Simulation summary

## ordered MgS₀.₈Te₀.₂ (R3m)
M08-SO results
computed bandgap energy: 3.4 eV

## Hf₂ZrS₄Te₂ (P3m1), under 4 GPa pressure
optB88-vdW results
computed bandgap energy: 0.0 eV

## chalcostibite copper antimony disulphide, uniaxial [100] strain of +1.5%
DD-r2SCANH results
computed bandgap energy: 1.4 eV
experiment: CuSbS2 (Pnma): optical gap = 1.4 eV (taken as an indirect edge, at an unstated temperature, by diffuse reflectance, on a powder)

## TaVPt6 (Cmmm)
MS-PBEl results
computed bandgap energy: 0.0 eV

## GaB2P2Sb (P3m1)
DFT-HSE06 results
computed bandgap energy: 0.8 eV

## Ti4TaC4 (I4/m)
DFT-r2SCAN results
computed bandgap energy: 0.0 eV

## Sn₂Si₂CGe₃ (Amm2)
mBEEF results
computed bandgap energy: 0.0 eV

## BeInAlS₄ (I-4)
RS-DDH results
computed bandgap energy: 3.8 eV

## La₂Ti₄PdRh₃ (Amm2)
DFT-HSE06 results
computed bandgap energy: 0.0 eV

## Mg₂Cd₃S₃Se₂ (R3m)
DFT-HSE06 results
computed bandgap energy: 1.9 eV

## HfGa2Al3 (P-4m2)
HISS results
computed bandgap energy: 0.0 eV

## BaRu2Sb2 (I4/mmm)
HISS results
computed bandgap energy: 0.0 eV

## MgZn₄SSe₄ (I-4m2), under uniaxial strain of +2% in the [001] direction, other dimensions fixed
DFT-PBEsol results
computed bandgap energy: 1.5 eV

## TaNbWMo₃ (Pm)
HSE12 results
computed bandgap energy: 0.0 eV

## LiScTe2 (P3m1)
DFT-PBEsol results
computed bandgap energy: 0.6 eV

## Si3Ge2Sn (I-4m2)
OFR2 results
computed bandgap energy: 0.3 eV